According to GGA-PBE, WIr in P4/mmm has a volume of 15.2 Å³ per atom. As measured, WIr (Pmma) has a volume of 14.78 Å³/atom (diffraction).
At the r²SCAN level, ZrRb2O3 in No. 62 shows a volume of 19.6 Å³ per atom.
At the r²SCAN level, RbIn(OH)4 in I-4 shows a volume of 12.9 Å³ per atom.
According to r²SCAN, Be68AuAg in No. 174 has a volume of 8.3 Å³ per atom.
At the r²SCAN level, Ru2ZrEr in No. 123 shows a volume of 18.0 Å³ per atom.
At the r²SCAN+rVV10 level, Zr6BeI12 in No. 148 shows a volume of 32.8 Å³ per atom.
At the r²SCAN level, MgTeO4 in No. 109 shows a volume of 11.0 Å³ per atom.
At the r²SCAN level, ThSnP2O8 in No. 2 shows a volume of 12.9 Å³ per atom.
According to GGA-PBE, NiBaLiGe in No. 11 has a volume of 23.4 Å³ per atom.
According to r²SCAN, CeBe2N2 in I4/mmm has a volume of 9.8 Å³ per atom.
According to vdW-DF3-opt2, TlBiCl6 in R-3 has a volume of 27.3 Å³ per atom.
According to r²SCAN, Ca9Sr2O11 in No. 2 has a volume of 14.4 Å³ per atom.
According to r²SCAN, Al2ZnS4 in No. 1 has a volume of 20.9 Å³ per atom. Experiment gives Al2ZnS4 (Fd-3m) a volume of 17.88 Å³/atom (diffraction).
At the vdW-DF-cx level, TiSe3 in No. 11 shows a volume of 22.5 Å³ per atom.
According to r²SCAN, GaNi2Na in No. 225 has a volume of 13.0 Å³ per atom.
According to r²SCAN+rVV10, ZrKCsO3 in No. 12 has a volume of 17.0 Å³ per atom.
According to r²SCAN, PdHfMgLi in No. 129 has a volume of 18.9 Å³ per atom.
According to r²SCAN+rVV10, Al3Ba4Si3H4 in No. 160 has a volume of 21.6 Å³ per atom.
According to r²SCAN, PaDyO4 in No. 123 has a volume of 12.8 Å³ per atom.
At the r²SCAN level, fluorite-type BaBr2 shows a volume of 38.4 Å³ per atom. In experiments on BaBr2 (Pnma), the volume is 33.90 Å³/atom (diffraction).
At the r²SCAN level, Ruddlesden–Popper TiLaNaO4 shows a volume of 13.2 Å³ per atom.
At the HSE06+D3 level, AlCuSe2 in No. 26 shows a volume of 21.0 Å³ per atom. As measured, AlCuSe2 (I-42d) has a volume of 21.54 Å³/atom (diffraction).
At the r²SCAN level, Pt3LiB in No. 189 shows a volume of 12.9 Å³ per atom. Experiment gives Pt3LiB (P-62m) a volume of 13.63 Å³/atom (diffraction).
According to GGA-PBE, Pb4RhCs in No. 125 has a volume of 35.6 Å³ per atom.